Computed values

We ran r2SCAN-L on intermetallic CrAu6In [P4/mmm] (spin-paired calculation) and found that its electronic DOS in a window of about ±0.4 eV centered on the Fermi energy is 1.023 states/eV per atom.

We ran GFN1-xTB (tight binding) on ordered Ge0.8Si0.2C [R3m] (P = 4 GPa) and found that its electronic DOS in a window of about ±0.2 eV centered on the Fermi energy is 0.165 states/eV per atom.

In the lab, NbAs2 (C2/m) shows a volume of 18.01 Å³/atom (295 K, diffraction). When the niobium arsenide NbAs2 [C2/m] is calculated with PET-OMat-S (machine-learned potential), the average volume per atom is 19 Å³/atom.

Experiment gives unstrained CaMoO4 (powellite, I41/a) a size of the birefringence of 0.011 (at 589 nm). Experiment gives unstrained CaMoO4 (powellite, tetragonal, I41/a) a refractive index of 1.974 (at 589 nm). We ran DFT-PBEsol on scheelite-type CaMoO4 [I41/a] (-2% biaxial strain in the (001) plane) and found that its minimum optical phonon frequency ω_min at the Γ point (imaginary modes negative) is 94.47 1/cm, its orientationally averaged electronic relative permittivity εr,∞ is 4.144, its static refractive index n(0) averaged over directions is 2.036 and its linear birefringence (e-ray index minus o-ray index) is 0.024.

We ran DFT-r2SCAN on B3O15P3PbSr2 [C2] (uniaxially strained by +3% along [100]) and found that its lattice parameter a is 12.27 Å, its length of lattice vector b is 6.814 Å, its c lattice constant is 6.825 Å, its density is 4.351 g/cc, its mean distance to the closest neighbouring atom is 1.619 Å and its d_min(B–first shell) is 1.431 Å.

When Ge3Si10Sn [R3m] (-2% equibiaxial strain in (0001)) is calculated with GFN1-xTB (tight binding), the calculated E_gap is 0.0 eV.

When CHf2S MAX phase is calculated with PET-MAD-S 1.6 (machine-learned potential), the GH is 127.6 GPa, the Young's modulus E in the Hill approximation is 304.6 GPa, the second-order elastic constant C11 is 323.8 GPa, the second-order elastic constant C12 is 79.90 GPa, the second-order elastic constant C13 is 90.13 GPa and the second-order elastic constant C33 is 321.8 GPa.

When BaZnCdGa2 [Imm2] is calculated with HSE12s, the electronic DOS in a window of about ±0.2 eV centered on the Fermi energy is 0.375 states/eV per atom.

When SbSc4Te4 [C2/m] (uniaxial ε_[001] = +2%, ε⊥ = 0) is calculated with DFT-HSE06, the calculated E_gap is 0.0 eV.

When Dy3GeSi2Zn3 [P-62m] is calculated with MACE-MPA-0 (machine-learned potential), the second-order elastic constant C44 is 57.43 GPa, the ν_VRH is 0.284, the polycrystalline longitudinal elastic wave velocity vl is 4.097 km s⁻¹, the transverse sound velocity vt of the polycrystalline aggregate is 2.250 km s⁻¹ and the Debye temperature derived from elastic moduli is 277.4 K.

When the beryllium copper sulfide BeCu3S4 [P-43m] is calculated with N12, the average volume per atom is 16 Å³/atom.

We ran MACE-MPA-0 (machine-learned potential) on intermetallic Zr8Nb [I4/mmm] and found that its average volume per atom is 23 Å³/atom.

When MnRu3Ge4 [R3] is calculated with DFT-r2SCAN, the net magnetic moment μ is 0.5 Bohr magnetons per atom.

We ran DFT-r2SCAN on the lithium rhenium bromide Li2ReBr6 [P-31m] (remark: not the ground state; doubtful) and found that its hole effective mass (harmonic mean over directions) is 1.456 m_0.

When intermetallic PtCo2Cu2Al5 [C2/m] is calculated with DFT-r2SCAN, the ⟨dNN⟩ (Pt site, 10-fold coordination) is 2.584 Å.

We ran DFT (LDA) on intermetallic CrIr2 [Cm] (remark: doubtful: it includes the strain energy of another functional's geometry) and found that its formation energy is -0.2 eV per atom.

We ran r2SCAN+rVV10 on intermetallic Pt2Sn3 [P2_1/m] (remark: doubtful: it includes the strain energy of another functional's geometry) and found that its ΔE relative to P63/mmc is 72.92 meV/atom.

We ran DFT-r2SCAN on the platinum thallium fluoride PtTl2F6 [P-3m1] (uniaxially strained by +1.5% along [1-100]) and found that its average transverse strain is -0.551 %.

We ran MVS on C6H4S4 [P-1] (P = 3 GPa) and found that its calculated Eg^dir is 1.683 eV.

We ran DFT-PBEsol on CN4Ta3W2 [P3m1] and found that its electronic DOS in a window of about ±0.2 eV centered on the Fermi energy is 0.233 states/eV per atom.

When Bi3O2Se3 [I4/mmm] is calculated with HSE06+D3(BJ), the calculated E_gap is 0.9 eV.

When PtNi7 [P-6m2] (-1.2% biaxial strain in the (0001) plane) is calculated with DFT-r2SCAN, the lattice parameter a is 4.957 Å, the c lattice constant is 4.175 Å, the density is 11.33 g/cc, the mean distance to the closest neighbouring atom is 2.456 Å, the d_min(Pt–first shell) is 2.479 Å and the maximum first-shell bond length around platinum is 2.548 Å.

When CS2 [Pbcn] (P = 6 GPa) is calculated with r2SCAN+rVV10, the hole effective mass (harmonic mean over directions) is 0.626 m_0.

When Ba3CaO9Si2 [P-3m1] is calculated with DFT-r2SCAN, the electronic DOS in a window of about ±0.4 eV centered on the Fermi energy is 0.623 states/eV per atom.